First-principles data

| Compound | Symmetry | Case | Theory | Result | experiment |
|---|---|---|---|---|---|
| GdAlGa intermetallic | No. 191 | m/n superlattice, m = 1, n = 1 | GGA-PBEsol | mass per unit volume 6.891 g cm⁻³; mean nearest-neighbour distance 2.755 Å; cell length a 4.455 Å; c lattice constant 7.119 Å; mean separation ⟨d⟩ between aluminum and its 3 closest neighbors 2.572 Å; mean separation ⟨d⟩ between gallium and its 3 closest neighbors 2.572 Å | - |
| tantalum tungsten arsenide TaWAs₂ | No. 26 | m/n superlattice, m = 1, n = 1 | r2SCAN meta-GGA | mass per unit volume 12.50 g cm⁻³; mean nearest-neighbour distance 2.551 Å; cell length a 3.488 Å; b 6.346 Å; c lattice constant 6.179 Å; mean separation ⟨d⟩ between tungsten and its 8 closest neighbors 2.681 Å | - |
| Ta₃FeNi intermetallic | No. 67 | m/n superlattice, m = 2, n = 2 | GGA-PBEsol | mass per unit volume 14.67 g cm⁻³; mean nearest-neighbour distance 2.602 Å; cell length a 4.412 Å; b 15.24 Å; c lattice constant 8.851 Å; mean separation ⟨d⟩ between nickel and its 9 closest neighbors 2.592 Å | - |
| WFeCo₄ intermetallic | No. 216 | - | GGA-PBEsol | mass per unit volume 11.79 g cm⁻³; mean nearest-neighbour distance 2.403 Å; cell length a 6.447 Å; mean separation ⟨d⟩ between tungsten and its 16 closest neighbors 2.703 Å | - |
| MgHfZrIn | Pmmm | 2 + 2 superlattice | r2SCAN meta-GGA | mass per unit volume 7.887 g cm⁻³; mean nearest-neighbour distance 3.079 Å; cell length a 4.475 Å; b 6.211 Å; c lattice constant 12.39 Å; mean separation ⟨d⟩ between zirconium and its 12 closest neighbors 3.130 Å | - |
| Ti₄Ag intermetallic | No. 139 | - | r2SCAN meta-GGA | mass per unit volume 5.784 g cm⁻³; mean nearest-neighbour distance 2.851 Å; cell length a 2.911 Å; c lattice constant 20.29 Å; mean separation ⟨d⟩ between titanium and its 12 closest neighbors 2.893 Å | - |
| ScTiCuAl3 | P3m1 | 1 + 1 superlattice | r2SCAN meta-GGA | mass per unit volume 3.991 g cm⁻³; mean nearest-neighbour distance 2.616 Å; cell length a 4.307 Å; c lattice constant 6.145 Å; mean separation ⟨d⟩ between scandium and its 14 closest neighbors 3.004 Å; mean separation ⟨d⟩ between titanium and its 14 closest neighbors 2.892 Å | - |
| ruthenium bismuth antimonide Ru₂BiSb | No. 26 | m/n superlattice, m = 1, n = 1 | r2SCAN meta-GGA | mass per unit volume 11.32 g cm⁻³; mean nearest-neighbour distance 2.656 Å; cell length a 3.948 Å; b 6.711 Å; c lattice constant 5.901 Å; mean separation ⟨d⟩ between antimony and its 6 closest neighbors 2.719 Å | - |
| Sc₄Hf₂TlIn intermetallic | No. 123 | m/n superlattice, m = 1, n = 1 | r2SCAN meta-GGA | mass per unit volume 7.752 g cm⁻³; mean nearest-neighbour distance 3.124 Å; cell length a 3.312 Å; c lattice constant 16.72 Å; mean separation ⟨d⟩ between indium and its 12 closest neighbors 3.174 Å; mean separation ⟨d⟩ between thallium and its 12 closest neighbors 3.181 Å | - |
| Sr₄GeSi₃ | No. 25 | - | r2SCAN meta-GGA | mass per unit volume 3.768 g cm⁻³; mean nearest-neighbour distance 2.896 Å; cell length a 4.085 Å; b 4.827 Å; c lattice constant 11.34 Å; mean separation ⟨d⟩ between strontium and its 7 closest neighbors 3.301 Å | - |
| TlInSn₂Bi₂ intermetallic | No. 6 | m/n superlattice, m = 2, n = 2 | GGA-PBEsol | mass per unit volume 9.545 g cm⁻³; mean nearest-neighbour distance 3.333 Å; cell length a 8.390 Å; b 3.418 Å; c lattice constant 11.82 Å; conventional unit cell angle β 90.80 ° | - |
| Zr₄NiCo intermetallic | No. 97 | - | r2SCAN meta-GGA | mass per unit volume 7.330 g cm⁻³; mean nearest-neighbour distance 2.714 Å; cell length a 6.383 Å; c lattice constant 5.366 Å; mean separation ⟨d⟩ between nickel and its 10 closest neighbors 2.720 Å | - |
| mercury indium gallium sulfide HgInGaS₄ | No. 82 | m/n superlattice, m = 1, n = 1 | GGA-PBEsol | mass per unit volume 5.059 g cm⁻³; mean nearest-neighbour distance 2.349 Å; cell length a 5.689 Å; c lattice constant 10.41 Å; mean separation ⟨d⟩ between indium and its 4 closest neighbors 2.474 Å; mean separation ⟨d⟩ between gallium and its 4 closest neighbors 2.285 Å | - |
| ScInN2 | Pmm2 | 3 + 3 superlattice | r2SCAN meta-GGA | mass per unit volume 5.170 g cm⁻³; mean nearest-neighbour distance 2.124 Å; cell length a 3.505 Å; b 10.44 Å; c lattice constant 4.943 Å; mean separation ⟨d⟩ between indium and its 4 closest neighbors 2.166 Å | - |
| Mg3ZnSe2S2 | Pm | 2 + 2 superlattice | HSE06 hybrid DFT | mass per unit volume 3.167 g cm⁻³; mean nearest-neighbour distance 2.431 Å; cell length a 5.728 Å; b 8.114 Å; c lattice constant 8.130 Å; conventional unit cell angle β 90.01 ° | - |
| Ti₃V₃MoFe intermetallic | No. 148 | m/n superlattice, m = 2, n = 2 | r2SCAN meta-GGA | mass per unit volume 6.487 g cm⁻³; mean nearest-neighbour distance 2.408 Å; cell length a 7.018 Å; c lattice constant 16.14 Å; mean separation ⟨d⟩ between vanadium and its 14 closest neighbors 2.816 Å; mean separation ⟨d⟩ between titanium and its 14 closest neighbors 2.842 Å | - |
| Mg₂SeS | No. 29 | m/n superlattice, m = 2, n = 2 | HSE06 hybrid DFT | mass per unit volume 2.721 g cm⁻³; mean nearest-neighbour distance 2.482 Å; cell length a 7.130 Å; b 8.266 Å; c lattice constant 6.612 Å; mean separation ⟨d⟩ between selenium and its 4 closest neighbors 2.567 Å | - |
| RuC | P-6m2 | - | r2SCAN meta-GGA | mass per unit volume 9.543 g cm⁻³; mean nearest-neighbour distance 2.149 Å; cell length a 2.919 Å; c lattice constant 2.666 Å; mean separation ⟨d⟩ between carbon and its 6 closest neighbors 2.149 Å | - |
| zirconium niobium carbide ZrNbC | No. 164 | m/n superlattice, m = 2, n = 2 | r2SCAN meta-GGA | mass per unit volume 6.976 g cm⁻³; mean nearest-neighbour distance 2.233 Å; cell length a 3.212 Å; c lattice constant 10.45 Å; mean separation ⟨d⟩ between niobium and its 3 closest neighbors 2.195 Å; mean separation ⟨d⟩ between zirconium and its 3 closest neighbors 2.310 Å | - |
| SnSeS | No. 156 | m/n superlattice, m = 4, n = 4 | HSE06+D3 | mass per unit volume 5.071 g cm⁻³; mean nearest-neighbour distance 2.621 Å; cell length a 3.731 Å; c lattice constant 24.97 Å; mean separation ⟨d⟩ between sulfur and its 3 closest neighbors 2.582 Å; mean separation ⟨d⟩ between selenium and its 3 closest neighbors 2.675 Å | - |
| hafnium iridium silicide HfIrSi | No. 62 | - | r2SCAN meta-GGA | mass per unit volume 14.07 g cm⁻³; mean nearest-neighbour distance 2.551 Å; cell length a 6.482 Å; b 3.938 Å; c lattice constant 7.375 Å; mean separation ⟨d⟩ between iridium and its 12 closest neighbors 2.799 Å | a = 6.643, b = 3.93, c = 7.376 Å (orthorhombic Co2Si-type, Pnma setting, powder X-ray diffraction, on the paper's own axes) |
| Mn2Co4SiGe | P4/nmm | 2 + 2 superlattice | GGA-PBEsol | mass per unit volume 8.410 g cm⁻³; mean nearest-neighbour distance 2.418 Å; cell length a 3.962 Å; c lattice constant 11.23 Å; mean separation ⟨d⟩ between silicon and its 8 closest neighbors 2.409 Å; mean separation ⟨d⟩ between germanium and its 8 closest neighbors 2.447 Å | - |
| MnCoFe2 | P4/mmm | 3 + 3 superlattice | GGA-PBEsol | mass per unit volume 8.651 g cm⁻³; mean nearest-neighbour distance 2.409 Å; cell length a 2.785 Å; c lattice constant 16.75 Å; mean separation ⟨d⟩ between cobalt and its 8 closest neighbors 2.420 Å; mean separation ⟨d⟩ between manganese and its 8 closest neighbors 2.408 Å | - |
| Ti₆NbMoCu₄ intermetallic | No. 47 | m/n superlattice, m = 1, n = 1 | GGA-PBEsol | mass per unit volume 6.874 g cm⁻³; mean nearest-neighbour distance 2.647 Å; cell length a 3.125 Å; b 6.375 Å; c lattice constant 8.854 Å; mean separation ⟨d⟩ between molybdenum and its 14 closest neighbors 2.855 Å | - |
| V₃Cr₃Sn₂ intermetallic | No. 155 | m/n superlattice, m = 1, n = 1 | r2SCAN meta-GGA | mass per unit volume 8.022 g cm⁻³; mean nearest-neighbour distance 2.485 Å; cell length a 6.837 Å; c lattice constant 8.378 Å; mean separation ⟨d⟩ between vanadium and its 14 closest neighbors 2.809 Å; mean separation ⟨d⟩ between chromium and its 14 closest neighbors 2.812 Å | - |
| LaTaFeSn₂ intermetallic | No. 65 | m/n superlattice, m = 2, n = 2 | r2SCAN meta-GGA | mass per unit volume 8.697 g cm⁻³; mean nearest-neighbour distance 2.835 Å; cell length a 6.037 Å; b 12.83 Å; c lattice constant 12.10 Å; mean separation ⟨d⟩ between tantalum and its 8 closest neighbors 2.888 Å | - |
| barium gallium tin hydride BaGaSnH | No. 156 | - | HSE06 hybrid DFT | mass per unit volume 5.607 g cm⁻³; mean nearest-neighbour distance 2.214 Å; cell length a 4.560 Å; c lattice constant 5.373 Å; mean Ga NN distance 1.728 Å | - |
| Rb2SrCaP2 | P-4m2 | - | r2SCAN meta-GGA | mass per unit volume 2.835 g cm⁻³; mean nearest-neighbour distance 3.114 Å; cell length a 5.207 Å; c lattice constant 7.789 Å; mean separation ⟨d⟩ between phosphorus and its 4 closest neighbors 2.975 Å | - |
| sodium potassium niobate (KNaNb₂O₆) | No. 51 | m/n superlattice, m = 2, n = 2 | HSE06 hybrid DFT | mass per unit volume 4.616 g cm⁻³; mean nearest-neighbour distance 2.134 Å; cell length a 5.598 Å; b 3.955 Å; c lattice constant 11.18 Å; mean separation ⟨d⟩ between potassium and its 12 closest neighbors 2.811 Å | K0.5Na0.5NbO3 (alloy, Amm2): density = 4.46 g/cm³ (hot-pressed, dense ceramic) |
| Ni₆SiGe | No. 225 | m/n superlattice, m = 1, n = 1 | r2SCAN meta-GGA | mass per unit volume 8.766 g cm⁻³; mean nearest-neighbour distance 2.475 Å; cell length a 7.001 Å; mean separation ⟨d⟩ between silicon and its 12 closest neighbors 2.475 Å; mean separation ⟨d⟩ between germanium and its 12 closest neighbors 2.475 Å | - |
| Ru₂P₂SeS | No. 2 | m/n superlattice, m = 4, n = 4 | HSE06 hybrid DFT | mass per unit volume 6.772 g cm⁻³; mean nearest-neighbour distance 2.295 Å; cell length a 5.779 Å; b 5.863 Å; c lattice constant 11.66 Å; mean separation ⟨d⟩ between selenium and its 4 closest neighbors 2.378 Å | - |
| yttrium tin germanide Y₂SnGe | No. 38 | m/n superlattice, m = 1, n = 1 | r2SCAN meta-GGA | mass per unit volume 6.090 g cm⁻³; mean nearest-neighbour distance 2.926 Å; cell length a 4.113 Å; b 4.407 Å; c lattice constant 11.11 Å; mean separation ⟨d⟩ between germanium and its 9 closest neighbors 3.075 Å | - |